Calculated properties

We ran PET-OMat-S (machine-learned potential) on NbSi2 [P6/mmm, no. 191] and found that its shear modulus (Hill average) is 35.15 GPa, its Young's modulus (Hill average) is 97.36 GPa, its energy relative to the P6422 structure is 477.9 meV/atom and its Poisson's ratio (Hill average) is 0.385. In experiments on NbSi2 (P6222), the shear modulus is 153.2 GPa (single crystal, resonant ultrasound spectroscopy), the Young's modulus is 362 GPa and the Poisson's ratio is 0.183 (single crystal, resonant ultrasound spectroscopy).

When Co3Ni3Ge2Si4 [Pm, no. 6] is calculated with PBEsol, the density of states within about 0.4 eV of the Fermi level is 0.535 states/eV per atom.

We ran MACE-MPA-0 (machine-learned potential) on SrCaLa2Ag2S6 [Pm] and found that its energy of formation is -1.62 eV/atom.

We ran MACE-MPA-0 (machine-learned potential) on ZnNiN [P4/mmm, no. 123] (fixed MgNiN cell) and found that its elastic constant C11 is 177.2 GPa, its elastic constant C12 is 80.52 GPa, its elastic constant C13 is 62.06 GPa, its elastic constant C33 is 525.5 GPa and its elastic constant C44 is 7.10 GPa.

When Sn3P4 [P-43m, no. 215] (under biaxial strain of -0.8% in the (111) plane) is calculated with mBJ, the mean electron mass is 0.35 m_e.

When BaCaMnO4 [Fmm2, no. 42] is calculated with HSE06, the calculated band gap is 2.01 eV.

We ran r2SCAN+D3(BJ) on P4S9 [P21/c, no. 14] (uniaxially strained by -1% along [100]) and found that its lattice constant a is 8.446 Å, its lattice constant b is 12.69 Å, its lattice constant c is 13.09 Å, its density is 2.126 g/cm³, its mean distance to the nearest neighbour is 2.014 Å and its shortest distance from S to its first shell of neighbours is 1.911 Å. Experiment gives P4S9 (P21/c) b = 12.637, c = 13.166 Å (X-ray diffraction, on the paper's own axes). Experiment gives unstrained P4S9 (phase not stated) a density of 2.08 g/cm³.

We ran PBEsol on Ru2Ir3Co [Amm2, no. 38] (uniaxially strained by -1% along [100]) and found that its lattice constant a is 4.216 Å, its lattice constant b is 2.701 Å, its lattice constant c is 13.92 Å, its density is 17.55 g/cm³, its mean distance to the nearest neighbour is 2.596 Å and its shortest distance from Ir to its first shell of neighbours is 2.560 Å.

We ran r2SCAN on In4GaP5 [I-4] and found that its elastic constant C13 is 54.92 GPa, its elastic constant C33 is 105.5 GPa, its elastic constant C44 is 50.08 GPa, its Poisson's ratio (Hill average) is 0.275, its Vickers hardness (empirical estimate) is 5.731 GPa and its longitudinal speed of sound in a polycrystal is 5.141 km/s.

We ran rev-vdW-DF2 on Mn2GeBr6 [P-31m, no. 162] and found that its shear modulus (Hill average) is 10.49 GPa, its Young's modulus (Hill average) is 26.88 GPa, its elastic constant C11 is 52.54 GPa, its elastic constant C12 is 16.77 GPa, its elastic constant C13 is 9.36 GPa and its elastic constant C33 is 24.22 GPa.

When MoWAl10 [P312, no. 149] is calculated with r2SCAN, the bulk modulus is 137 GPa.

We ran PET-OMAD-S (machine-learned potential) on MgZn3TeSe3 [Cm, no. 8] (remark: without LO-TO splitting) and found that its top optical phonon is 306 cm-1.

When RhPt3 [Pmmn, no. 59] is calculated with r2SCAN (remark: doubtful), the calculated band gap is 0.00 eV.

We ran SCAN+rVV10 on Ni2Si [Pnma, no. 62] and found that its calculated band gap is 0.00 eV. Experiment gives Ni2Si (Pnma) a band gap of 0 eV (metallic, no gap).

We ran LDA on AuAlSiO4 [I-4, no. 82] and found that its volume is 13.0 Å³/atom.

When LaYAsSb [R3m, no. 160] is calculated with r2SCAN, the volume is 29.8 Å³/atom.